DFT results

Formula  Symmetry  System  Functional  Calculated band gap E_g [eV]  experiment
Bi2PCl2I  Pmn21, orthorhombic  -  DFT-LDA  0.86  -
scheelite-type ReAgO4(001) surface  -  film thickness 11.3 Å  HSE06@PBE  3.72  -
VY2PO8  I-4m2, tetragonal  -  HSE06 hybrid DFT  4.68  -
Ta2ZrC3(010) surface  Immm, orthorhombic  film thickness 9.1 Å  DFT-LDA  0.00  -
Al2O3  R3m  (11-20) surface, 4.5 Å film  HSE06@PBE  4.63  bulk Al2O3 (alpha (corundum), R-3c): optical gap 8.7 eV (optical absorption)
InAlO3  R3c  -  SCAN  3.03  -
matlockite-type SrFI  -  2D sheet, thickness 1 layer  HSE06 hybrid DFT  5.68  -
ZrWO5  Pm  -  HSE06 hybrid DFT  1.98  -
Si2CGe  P3m1  -  optB86b-vdW  0.00  -
ordered Ba0.25Sr0.75Si2  R32, rhombohedral  -  PBE+D3  0.00  -
Pb3S2Se  Immm  (010) surface, 9.0 Å film  DFT (PBEsol)  0.79  -
InAlPBi  Cm, monoclinic  -  DFT (PBEsol)  0.00  -